Simulation summary

## Pd7V in I4/mmm, No. 139, +2% strain applied along the [110] axis
HSE06 results
volume: 14.7 Å³ per atom

## rock-salt calcium monoselenide in Fm-3m, No. 225
PET-OMAD-S (machine-learned potential) results
volume: 25.3 Å³ per atom

## Mg2Ni3W in P4/mmm, No. 123
PBEsol results
volume: 13.3 Å³ per atom

## monoclinic zinc tungsten oxide, -1% strain applied along the [010] axis
LDA results
volume: 10.6 Å³ per atom
measured: unstrained ZnWO4 (P2/c): volume = 11.03 Å³/atom (diffraction)

## RhSi2 in Fm-3m, No. 225
SG4 results
volume: 14.8 Å³ per atom

## PtMnF6 in R-3, No. 148, +2% strain applied along the [11-20] axis
PET-OMat-S (machine-learned potential) results
volume: 14.6 Å³ per atom
measured: unstrained PtMnF6 (R-3): volume = 13.30 Å³/atom (diffraction)

## Mg2Sr3BaAs2P2 in Cm, No. 8
mBEEF results
volume: 29.0 Å³ per atom

## CdB2GeO6 in R-3, No. 148
r2SCAN results
volume: 9.7 Å³ per atom